At the PBEsol level, Pd4Ni3Ga in No. 139 shows an electronic DOS in a window of about ±0.2 eV centered on the Fermi energy of 1.340 states/eV per atom, a spin polarization near the Fermi level of -61.12 %, a largest single-site spin moment (m_max) of 0.694 μ_B and an orbital moment of the most magnetic element of 0.068 μ_B.
At the SevenNet-0+D3(BJ) (machine-learned potential) level, NaAlSe2 in P-3m1 shows a K0 of 55 GPa.
According to rSCAN, FePtNi2 in No. 123 (remark: doubtful) has an average electron speed at the Fermi level of 3.849 10⁵ m/s.
According to PBEsol, TaNb4N5 in No. 166 (under 3 GPa) has an electronic DOS in a window of about ±0.2 eV centered on the Fermi energy of 0.453 states/eV per atom.
According to HSEsol, Na2ScInCl6 in No. 146 (uniaxially strained by +2.25% along [1-100]) has a calculated E_gap of 3.67 eV.
At the vdW-DF level, TaPt4S7Se3 in P3m1 shows an electronic DOS in a window of about ±0.4 eV centered on the Fermi energy of 0.206 states/eV per atom.
At the PBEsol level, Ba2SrSn2O7 in I4/mmm (at 15 GPa) shows an electron effective mass m* of 0.39 m_0.
At the LDA level, MnFe5Ga4 in P4/mmm shows an enthalpy of formation of -0.15 eV/atom.
According to SCAN, Sc3As2Se in No. 164 (uniaxially strained by +1.5% along [11-20]) has an electronic DOS in a window of about ±0.2 eV centered on the Fermi energy of 0.279 states/eV per atom, an E_strained − E_unstrained of 1.503 meV per atom and a tension-positive uniaxial stress of 2.030 GPa.
At the HSE12s level, CH4P2Te in P21212 (at 0.5 GPa) shows a calculated Eg^dir of 1.415 eV.
At the HSE06 level, B13C2 in R-3m shows a K0 of 232 GPa. In experiments on it, the bulk modulus is 239 GPa (trigonal boron carbide, ordered, single crystal, 293 K, single-crystal XRD in diamond anvil cell).
According to PET-OMAD-S (machine-learned potential), cadmium metaniobate in No. 12 (-2.4% equibiaxial strain in (001)) has an atomic volume of 12.9 Å^3/atom.